| Compound | Symmetry | Case | Theory | Volume per atom [A^3/atom] | measured |
|---|---|---|---|---|---|
| ordered Hf₀.₅Zr₀.₅NiSn | R3m, rhombohedral | [0001] axis strained uniaxially by -1% | PET-MAD-S 1.6+D3(BJ) (machine-learned potential) | 18.4 | - |
| NbTiSr₂O₆ | P4/mmm, tetragonal | [100] axis strained uniaxially by +0.8% | GGA-PBE | 12.9 | - |
| SnGe2O6 | C2 | -2.4% biaxial strain in the (001) plane | PET-OMat-S (machine-learned potential) | 15.1 | - |
| ordered Ga₀.₅Al₀.₅As₀.₅Sb₀.₅ | Pmm2, orthorhombic | - | rev-vdW-DF2 | 26.9 | - |
| AlCuO₂ | R3̄m, rhombohedral | - | SevenNet-0 (machine-learned potential) | 9.3 | volume = 10.04 Å³/atom (diffraction) |
| ordered Ba₀.₅Sr₀.₅ZrO₃ | Pmm2, orthorhombic | [001] axis strained uniaxially by -2.4% | LDA | 13.9 | - |
| PtTeSe | P3m1, trigonal | - | optB88-vdW | 24.2 | - |
| RuCoAl2 | P4/mmm | - | LAK | 12.7 | - |
| GaIn₂PSb₂ | I4̄m2, tetragonal | [001] axis strained uniaxially by +2% | PET-OMAD-S (machine-learned potential) | 29.5 | - |
| SrNbO3 | Imma | - | SevenNet-l3i5 (machine-learned potential) | 13.6 | SrNbO3 (Pnma): volume = 13.07 Å³/atom (diffraction) |
| α-MoSi2 | I4/mmm | - | SevenNet-0 (machine-learned potential) | 13.6 | volume = 13.42 Å³/atom (diffraction) |
| GaIrCu₂ | Fm3̄m, cubic | under 20 GPa | LDA | 11.6 | - |
| SnGe₇Si₄ | P3m1, trigonal | - | LDA | 21.9 | - |
| GaAlNP | Cm | - | GGA-PBE | 15.5 | - |
| fcc Ir | - | - | GGA-PBE | 14.5 | volume = 14.15 Å³/atom (diffraction) |
| wurtzite ZnTe | P6₃mc, hexagonal | - | GGA-PBEsol | 28.0 | volume = 27.59 Å³/atom (diffraction) |
| Ge5Si3 | P3m1 | at 6 GPa | GFN1-xTB (tight binding) | 21.9 | - |
| A15 V₃Ge | Pm3̄n, cubic | - | PET-OMat-S (machine-learned potential) | 13.5 | volume = 13.69 Å³/atom (diffraction) |
| Mo₂W₂BP | P2₁, monoclinic | [100] axis strained uniaxially by +0.5% | GGA-PBEsol | 13.8 | - |
| α-Ga2O3 | R-3c | +3% biaxial strain in the (0001) plane | PET-MAD-S 1.6 (machine-learned potential) | 10.0 | unstrained Ga2O3 (C2/m): volume = 10.44 Å³/atom (273 K, diffraction) |
| B₄NP₂As | Amm2, orthorhombic | under 8 GPa | PET-MAD-S 1.6 (machine-learned potential) | 10.3 | - |
| NaCl-type BiHo | - | - | rev-vdW-DF2+U | 31.9 | volume = 30.20 Å³/atom (diffraction) |
| Ni₈PdPtFe₂ | Pm, monoclinic | [001] axis strained uniaxially by -4.5% | SevenNet-l3i5 (machine-learned potential) | 11.6 | - |
| Zn₂Hg₂Cd₃Te₇ | R3m, rhombohedral | +2.25% equibiaxial strain in (0001) | PW91 | 34.6 | - |
| Al₂Zr₅C₃ | R3̄m, rhombohedral | - | GGA-PBEsol | 16.2 | - |
| AsRuO3 | R3m | -0.8% biaxial strain in the (0001) plane | LDA | 12.4 | - |
| SnCdCu₂Te₄ | I4̄2m, tetragonal | +2.4% equibiaxial strain in (001) | GGA-PBEsol | 29.8 | - |
| HfTa₂Si₆ | C222, orthorhombic | - | GGA-PBE | 15.2 | - |
| Tl₃AgNa₄ | P4̄m2, tetragonal | - | PET-OMAD-S (machine-learned potential) | 24.2 | - |
| MoTiS₂Te₂ | P6̄m2, hexagonal | -1.5% equibiaxial strain in (0001) | LDA | 20.3 | - |
| SiGe | Ama2 | -0.8% uniaxial strain along [100] | GGA-PBEsol | 21.3 | - |
| PbSeO₃ | P2₁/m, monoclinic | +1.6% equibiaxial strain in (001) | rVV10 | 16.7 | unstrained PbSeO3 (P21/m): volume = 15.93 Å³/atom (diffraction) |